Computed values

Calculations on Na3TeF in Pm-3m ((001) in-plane biaxial strain of -1.6%) with hybrid DFT (HSE06) yield a volume of 20.1 Å³ per atom.
Calculations on Sr3Ba3S2Se4 in Cm with hybrid DFT (HSE06) yield a volume of 32.5 Å³ per atom.
With SCAN, we obtain for Ta2TiN in P4/nmm a volume of 13.9 Å³ per atom.
With SOGGA, we obtain for GaCuPdIr in F-43m a volume of 13.2 Å³ per atom.
Calculations on HfTi3 in Amm2 with DFT-PBEsol (remark: doubtful: it relaxed to a cell whose proportions differ from the given one's by over 8%) yield a volume of 18.0 Å³ per atom.
Calculations on AlGa2InAsSb3 in Cm with hybrid DFT (HSE06) yield a volume of 28.8 Å³ per atom.
Calculations on HfSiSe4 in I41/amd with BEEF-vdW yield a volume of 25.2 Å³ per atom.
With TM, we obtain for CuAcOTe in P4/nmm ((001) in-plane biaxial strain of -1%) a volume of 20.8 Å³ per atom.
Calculations on In2ZnLa in C2/m with DFT-PBEsol yield a volume of 24.3 Å³ per atom.
Calculations on LaAu2ZnGa in F222 with DFT-PBEsol yield a volume of 20.5 Å³ per atom.
Calculations on Ni3Mo in P63/mmc with DFT (r2SCAN) yield a volume of 11.6 Å³ per atom. Experiment gives Ni3Mo (Pmmn) a volume of 11.90 Å³/atom (diffraction).
Calculations on BaZrF6 in Cmme with DFT (LDA) (remark: doubtful: it relaxed to a cell whose proportions differ from the given one's by over 8%) yield a volume of 13.9 Å³ per atom. Experiment gives it a volume of 15.02 Å³/atom (293 K, diffraction).
With PET-MAD-S 1.6 (machine-learned potential), we obtain for InSc2N3 in Immm ((010) in-plane biaxial strain of +1.6%) a volume of 12.0 Å³ per atom.
With DFT (r2SCAN), we obtain for PbCs2Cl2At2 in I4/mmm (pressure: 1.5 GPa) a volume of 42.0 Å³ per atom.
With hybrid DFT (HSE06), we obtain for V6B3C in Amm2 a volume of 9.4 Å³ per atom.
Calculations on ZrTi3Se8 in R-3m with DFT (LDA) yield a volume of 21.7 Å³ per atom.
Calculations on AuPd2Zr in Fmmm with PET-OMAD-S (machine-learned potential) yield a volume of 16.3 Å³ per atom.
With HSE06+D3(BJ), we obtain for ytterbium oxychloride (YbOCl) in R-3m (pressure: 6 GPa) a volume of 16.4 Å³ per atom.
Calculations on NbAu in Cmme with DFT (LDA) yield a volume of 16.9 Å³ per atom.
Calculations on Hg5MgS2Te4 in P3m1 with DFT (r2SCAN) yield a volume of 31.9 Å³ per atom.
With MACE-MPA-0 (machine-learned potential), we obtain for Bi2Mg4O in I4/mmm a volume of 20.3 Å³ per atom.
Calculations on ZnPbP2 in I-42d (+3% biaxial strain in the (001) plane) with DFT (r2SCAN) yield a volume of 24.6 Å³ per atom.
Calculations on CsYCdSe3 in Cmcm with PET-OMAD-S (machine-learned potential) yield a volume of 30.5 Å³ per atom. As measured, CsYCdSe3 (Cmcm) has a volume of 30.91 Å³/atom (153 K, diffraction).
Calculations on magnesium pyrovanadate (Mg2V2O7) in C2/m with PET-MAD-S 1.6 (machine-learned potential) yield a volume of 12.1 Å³ per atom. In experiments on Mg2V2O7 (P-1), the volume is 12.13 Å³/atom (diffraction).
With SCAN, we obtain for cubic titanium trialuminide a volume of 15.5 Å³ per atom.
Calculations on SrHN in I4mm with r2SCANh yield a volume of 14.3 Å³ per atom.
With PET-OMat-S (machine-learned potential), we obtain for Ca2N2F in C2/c ((001) in-plane biaxial strain of -2%) a volume of 14.7 Å³ per atom.
With DFT-PBEsol, we obtain for RuCu in Pmma a volume of 12.6 Å³ per atom.
With DFT (r2SCAN), we obtain for CoTiSi in P-62m (uniaxial strain ε = -1.2% along [11-20]) a volume of 12.6 Å³ per atom.
With DFT (LDA), we obtain for MgCoRuTa in F-43m a volume of 13.7 Å³ per atom.
With hybrid DFT (HSE06), we obtain for ScBiS3 in P21/m a volume of 26.1 Å³ per atom.
With MACE-MPA-0 (machine-learned potential), we obtain for Sn2Cu2Ca in C2/m (uniaxial strain ε = -0.5% along [001]) a volume of 21.8 Å³ per atom.